hexagonal BiPd [#194] by PET-MAD-S 1.6 (machine-learned potential) -> mean atomic volume 23 Å^3/atom [experiment: volume 22.04 Å³/atom (diffraction)]
BaSr2Ca15 [C2/m] by MACE-MPA-0 (machine-learned potential) -> mean atomic volume 45 Å^3/atom
Sc2TiSiO7 [Cm] by MACE-MPA-0 (machine-learned potential) -> mean atomic volume 13 Å^3/atom
rock-salt CSi [#225] by GFN1-xTB (tight binding) -> mean atomic volume 9 Å^3/atom [experiment: CSi (R3m): volume 10.35 Å³/atom (diffraction)]
ZrPtS4 [P2/m] by PBE+D3(BJ) -> mean atomic volume 20 Å^3/atom
trigonal Ga2SSe [#156] by PBE+D3(BJ) -> mean atomic volume 23 Å^3/atom
orthorhombic Nb3Sn2Ta3 [#25] by PET-MAD-S 1.6 (machine-learned potential) -> mean atomic volume 19 Å^3/atom
hexagonal MoN2Ti [#187] by MACE-MPA-0 (machine-learned potential) -> mean atomic volume 11 Å^3/atom